Pt2AgSe3 (space group P-3m1)
functional: DFT-PBEsol
mean atomic volume: 19.9 Å³/atom

monoclinic ordered In<sub>2</sub>Se<sub>0.25</sub>S<sub>0.75</sub> (space group #8)
functional: hybrid DFT (HSE06)
mean atomic volume: 25.5 Å³/atom

Ba3As2Bi (space group P-62m)
functional: DFT (r2SCAN)
mean atomic volume: 39.6 Å³/atom

monoclinic Sc<sub>2</sub>CuAgO<sub>4</sub> (space group #10)
functional: MACE-MPA-0 (machine-learned potential)
mean atomic volume: 13.7 Å³/atom

monoclinic Au<sub>3</sub>Ag<sub>2</sub>In (space group #10)
functional: DFT-PBEsol
mean atomic volume: 17.5 Å³/atom

monoclinic Hf<sub>2</sub>Mo<sub>2</sub>C<sub>3</sub> (space group #12)
functional: DFT (r2SCAN)
mean atomic volume: 12.7 Å³/atom

tetragonal RbAgC<sub>2</sub> (space group #123)
functional: DFT-PBEsol
mean atomic volume: 25.9 Å³/atom

orthorhombic BeSiP<sub>2</sub> (space group #31)
functional: DFT-PBEsol
mean atomic volume: 16.5 Å³/atom

Au7Ag2In2 (space group C2/m)
functional: DFT (r2SCAN)
mean atomic volume: 19.3 Å³/atom

monoclinic TiSn<sub>7</sub>O<sub>16</sub> (space group #5)
functional: DFT-PBEsol
mean atomic volume: 11.7 Å³/atom

tetragonal Sc<sub>5</sub>SiS<sub>4</sub> (space group #87)
functional: HSE12s
mean atomic volume: 18.1 Å³/atom

alpha-PbO2-type SnO2 (space group Pbcn)
functional: rigid-ion Morse (force field)
mean atomic volume: 11.8 Å³/atom
lab value: SnO2 (P42/mnm): volume = 11.91 Å³/atom (diffraction)

Mg4Sb2N (space group I4/mmm)
functional: DFT (r2SCAN)
mean atomic volume: 19.3 Å³/atom

orthorhombic Rb<sub>4</sub>Zn<sub>2</sub>PbSn (space group #38)
functional: MACE-MPA-0 (machine-learned potential)
mean atomic volume: 40.8 Å³/atom

Co4Ga3Al (space group P4/mmm)
functional: DFT-PBEsol
mean atomic volume: 11.4 Å³/atom

orthorhombic Ba<sub>2</sub>MgBi<sub>2</sub> (space group #72)
functional: DFT-PBEsol
mean atomic volume: 38.6 Å³/atom

monoclinic ordered GaP<sub>0.5</sub>As<sub>0.5</sub> (space group #11)
functional: r2SCAN+D4
mean atomic volume: 21.4 Å³/atom

orthorhombic CoRu<sub>3</sub>Cu<sub>3</sub> (space group #44)
functional: DFT-PBEsol
mean atomic volume: 12.2 Å³/atom

trigonal Zr<sub>2</sub>TaC<sub>2</sub>N (space group #156)
functional: r2SCAN+SOC
mean atomic volume: 12.1 Å³/atom

tetragonal WRuNi<sub>2</sub> (space group #139)
functional: DFT-PBEsol
mean atomic volume: 12.4 Å³/atom

monoclinic TiSn<sub>2</sub>Pt<sub>2</sub>Se<sub>10</sub> (space group #12)
functional: r2SCAN+D3(BJ)
mean atomic volume: 23.8 Å³/atom

tetragonal IrRhNi<sub>2</sub> (space group #119)
functional: r2SCAN+rVV10
mean atomic volume: 12.1 Å³/atom

wurtzite-stannite Cu<sub>2</sub>HgSiS<sub>4</sub>
functional: PET-MAD-S 1.6+D3(BJ) (machine-learned potential)
mean atomic volume: 18.9 Å³/atom

tetragonal LaRh<sub>2</sub>P<sub>2</sub> (space group #139)
functional: DFT-PBEsol
mean atomic volume: 16.5 Å³/atom

cubic NaO<sub>3</sub>Cl
functional: DFT (r2SCAN)
mean atomic volume: 14.0 Å³/atom
lab value: volume = 14.12 Å³/atom (diffraction)

orthorhombic Sc<sub>3</sub>MnCu<sub>2</sub>Pb<sub>3</sub> (space group #38)
functional: PET-OMat-S (machine-learned potential)
mean atomic volume: 20.7 Å³/atom

rhombohedral Au<sub>3</sub>O<sub>2</sub> (space group #166)
functional: AM05
mean atomic volume: 15.8 Å³/atom

MgYPd4Sn2 (space group R-3m)
functional: DFT-PBEsol
mean atomic volume: 17.7 Å³/atom

monoclinic Sb<sub>2</sub>SeTe<sub>2</sub> (space group #10)
functional: rVV10
mean atomic volume: 32.2 Å³/atom
lab value: Sb2SeTe2 (R-3m): volume = 30.32 Å³/atom (302 K, diffraction)

monoclinic Ta<sub>4</sub>Ti<sub>3</sub>VFe<sub>4</sub> (space group #10)
functional: DFT-PBEsol
mean atomic volume: 14.1 Å³/atom

hexagonal HfNi<sub>2</sub>Cu<sub>3</sub> (space group #191)
functional: DFT (r2SCAN)
mean atomic volume: 12.9 Å³/atom

orthorhombic Ca<sub>2</sub>PdAu (space group #65)
functional: vdW-DF3-opt1
mean atomic volume: 21.8 Å³/atom